Formula	Symmetry	System	Theory	Remark	Result	observed
vanadium tetraphosphide(0 0 1) slab	#15	film thickness 10.8 Å	LDA	-	density of states within about 0.2 eV of the Fermi level 0.476 states/eV per atom	-
lanthanum stannate pyrochlore	-	-	r2SCAN	-	lattice constant a 10.73 Å	a = 10.697 Å (cubic pyrochlore, powder XRD)
Sc4CoPd2Zn(10-10) slab	#166	film thickness 5.3 Å	HSE06	-	calculated band gap 0.00 eV	-
Co3Pd	#194	-	MEAM (force field)	-	volume 12.2 Å³ per atom	-
Pd2Au3Sn2	C2/m	(100) surface, 13.8 Å film	vdW-DF3-opt2	-	calculated band gap 0.00 eV	-
Hf2Ta3Si4(0 1 0) slab	#14	film thickness 10.2 Å	PBEsol	doubtful: the average over energy may be far from the value at the Fermi level itself, and can even change the other way	density of states within about 0.2 eV of the Fermi level 0.494 states/eV per atom	-
CoAuCu4Sn6(10-10) slab	#164	film thickness 3.5 Å	r2SCAN	doubtful	surface energy 0.73 J/m²	-
Fe2Au4Pd3	#12	-	AM05	doubtful: it includes the strain energy of another functional's geometry	energy of formation -0.01 eV per atom	-
Hf3Se2	-	neutral selenium monovacancy (VSe) in a sheet, supercell of 20 atoms	PBEsol	doubtful	work function 3.92 eV	-
Ca2RuPt3Si4	#115	neutral platinum monovacancy (VPt) (5-fold site), supercell size: 30 atoms, reference: pure elements	r2SCAN	-	defect formation energy 3.00 eV	-
Ir8Ni	#71	-	SOGGA	-	density of states within about 0.4 eV of the Fermi level 1.114 states/eV per atom	-
GeSi5	P2/c	(001) surface, 12.3 Å film, hydrogen-capped	r2SCAN	doubtful: the cells may differ in a second way, such as a distortion that only some of them made, so their differences needn't come from the stated change	surface energy relative to the bulk and H2 molecules 0.327 J/m²	-
CeCu2In	Fm-3m	(110) surface, 4.7 Å film	r2SCAN	-	density of states within about 0.2 eV of the Fermi level 2.201 states/eV per atom; spin polarisation near the Fermi level 78.94 %; largest spin moment on one atom 0.881 μB	-
TiHg(1 1 0) slab	#123	film thickness 12.7 Å	r2SCAN	-	surface energy 1.34 J/m²	-
InCoSb	#216	-	LDA	-	density of states within about 0.4 eV of the Fermi level 0.779 states/eV per atom	-
LiInSi2O6 pyroxene(0 0 1) slab	-	film thickness 10.1 Å	mBEEF	-	ionization potential 6.41 eV	-